Compound  Symmetry  System  Theory  Remark  Result  observed
monoclinic TaNbO5  P2/m  substitutional arsenic on the oxygen site (site 5 of 6), 5% As  GGA-PBE  doubtful  net spin magnetization integrated over the cell 1 μB  -
hexagonal molybdenum phosphide  -  -  PET-MAD-S 1.6 (machine-learned potential)  -  volume per atom 14.4 Å^3/atom  volume 14.35 Å³/atom (diffraction)
Cu  Fm-3m  (111) surface, 10.3 Å film  GGA-PBE  -  surface formation energy 1.29 J m⁻²  Cu (Fm-3m): mean surface energy 1.72 J/m² (polycrystal)
In2GaSe2S  Cm  sheet, 2 layers  PBEsol+D3  doubtful  electron affinity 4.39 eV  -
B2PN  Pmc21  -  GFN1-xTB (tight binding)  -  volume per atom 8.8 Å^3/atom  -
CaHgSb  P-62m  (10-10) surface, 20.7 Å film  GGA-PBEsol  doubtful  density of states N(E) averaged over approximately E_F ± 0.2 eV 0.267 states/eV per atom  -
CrS2  I-42d  (110) surface, 7.2 Å film  LDA  doubtful: the cells may differ in a second way, such as a distortion that only some of them made, so their differences needn't come from the stated change  work function 5.51 eV  -
(11-20) trigonal Al3P2As surface  P3m1  9.8 Å film  PBE+D3(BJ)  doubtful: it includes the strain energy of another functional's geometry  surface formation energy 1.10 J m⁻²  -